First-principles data

Crystal & Space group & System & Theory & Result & experiment \\
\hline
ZnS & P4_2/mnm & temperature: 300 & HSE06 & component of the lattice thermal conductivity tensor along c at 300 K (DFT-HSE06, BTE) 22.06 W/m·K; relative increase in HSE06 κph at T = 300 K with all elements monoisotopic 4.9 % & ZnS (sphalerite, F-43m): thermal conductivity 26.6 W/(m K) \\
MgAl2SiAs4 & I-42m & temperature: 300 & HSE06 & component of the lattice thermal conductivity tensor along c at 300 K (DFT-HSE06, BTE) 36.10 W/m·K & - \\
4H-GaP & - & temperature: 300 & HSE06 & component of the lattice thermal conductivity tensor along c at 300 K (DFT-HSE06, BTE) 85.31 W/m·K & GaP (cubic, F-43m): thermal conductivity 0.77 W/(cm K) (300 K) \\
Co2O3 & Pbcn & temperature: 300 & HSE06 & component of the lattice thermal conductivity tensor along c at 300 K (DFT-HSE06, BTE) 70.72 W/m·K & - \\
Cs3Cu5O4 & C2/m & temperature: 300 & HSE06 & component of the lattice thermal conductivity tensor along c at 300 K (DFT-HSE06, BTE) 0.59 W/m·K & - \\
MgZnS2 & P-4m2 & temperature: 300 & HSE06 & component of the lattice thermal conductivity tensor along c at 300 K (DFT-HSE06, BTE) 14.99 W/m·K & - \\
SrCu2O2 & I4_1/amd & temperature: 300 & HSE06 & component of the lattice thermal conductivity tensor along c at 300 K (DFT-HSE06, BTE) 2.57 W/m·K & - \\
Na3AlAs2 & Ibam & temperature: 300 & HSE06 & component of the lattice thermal conductivity tensor along c at 300 K (DFT-HSE06, BTE) 1.30 W/m·K & - \\
orthorhombic ZnGeN2 & Pna21 & temperature: 300 & HSE06 & component of the lattice thermal conductivity tensor along c at 300 K (DFT-HSE06, BTE) 67.44 W/m·K & - \\
GeMoN4 & R3m & temperature: 300, grain: 20 & HSE06 & component of the lattice thermal conductivity tensor along c at 300 K (DFT-HSE06, BTE) 114.79 W/m·K & - \\
MgO & Fm-3m & temperature: 300 & HSE06 & component of the lattice thermal conductivity tensor along c at 300 K (DFT-HSE06, BTE) 54.30 W/m·K & thermal conductivity 52 W/(m K) (300 K, handbook value) \\
CoAl5(BO3)6 & P-3 & temperature: 300 & HSE06 & component of the lattice thermal conductivity tensor along c at 300 K (DFT-HSE06, BTE) 29.98 W/m·K & - \\